Compound & Space group & System & Functional & Result & measured \\
\hline
CuP₂ (copper diphosphide) & P2₁/c & +0.8% strain applied along the [010] axis & GGA-PBEsol & volume 16 Å³ per atom & unstrained CuP2 (P21/c): volume 16.14 Å³/atom (diffraction) \\
ZrSSe & P6̄m2 & - & PBE+D3(BJ) & volume 23 Å³ per atom & - \\
NbCr₄C₅ & R3̄m & - & PET-OMat-S (machine-learned potential) & elastic constant C44 155.8 GPa; Poisson's ratio (Hill average) 0.255; longitudinal speed of sound in a polycrystal 8.024 km/s; transverse speed of sound in a polycrystal 4.604 km/s; elastic Debye temperature 729.5 K & - \\
NaCl-type lanthanum arsenide & - & - & PET-OMAD-S (machine-learned potential) & bulk modulus 75 GPa & bulk modulus 92 GPa \\
Ba2ZrPbO6 & Fm-3m & -3% biaxial strain in the (001) plane & GGA-PBE & mean electron effective mass 0.37 electron masses & - \\
Cu2SSe & P-6m2 & at 6 GPa & GGA-PBE & volume 18 Å³ per atom & - \\
ScGaN₂ & R3̄m & +0.75% strain applied along the [0001] axis & MACE-MPA-0 (machine-learned potential) & energy relative to the unstrained cell 0.633 meV/atom; uniaxial stress, positive in tension 2.574 GPa & - \\
TaMoSe4 & P-6m2 & - & DFT-LDA & density of states within about 0.2 eV of the Fermi level 0.440 states/eV per atom & - \\
B₆P (boron subphosphide) & R3̄m & 1.5 GPa & GGA-PBE & static dielectric constant 8 & - \\
Sc2CoRuO6 & C2/m & - & SevenNet-l3i5 (machine-learned potential) & bulk modulus 87 GPa & - \\
fluorite thorium dioxide & - & - & PET-MAD-S 1.6+D3(BJ) (machine-learned potential) & volume 15 Å³ per atom & volume 14.63 Å³/atom (diffraction) \\
V₂TaTiC₄ & P2/c & - & DFT-LDA & density of states within about 0.4 eV of the Fermi level 0.430 states/eV per atom & - \\